First-principles data

| Crystal | Space group | Method | Remark | Result | experimental value |
|---|---|---|---|---|---|
| NaAgO | Cmme | TASK | - | orientationally averaged effective hole mass (harmonic average) 0.772 m0 | - |
| Ba3CdO4 | Cmmm | r2SCAN+D3(BJ) | doubtful | orientationally averaged effective hole mass (harmonic average) 0.887 m0 | - |
| CaThI4Br2 | C2 | HSE06+D3(BJ) | doubtful | orientationally averaged effective hole mass (harmonic average) 1.137 m0 | - |
| SrSi2 | Pnma | GGA-PBEsol | - | orientationally averaged effective hole mass (harmonic average) 0.301 m0; Hill shear modulus 24.68 GPa; VRH Young's modulus 61.27 GPa; max. Γ phonon freq. (computed cell) 487.2 cm^-1; isotropic Poisson ratio (VRH) 0.241; vL (polycrystal) 4.725 km/s | SrSi2 (P4132): hole mass = 0.171 m_e (single crystal, Shubnikov-de Haas) |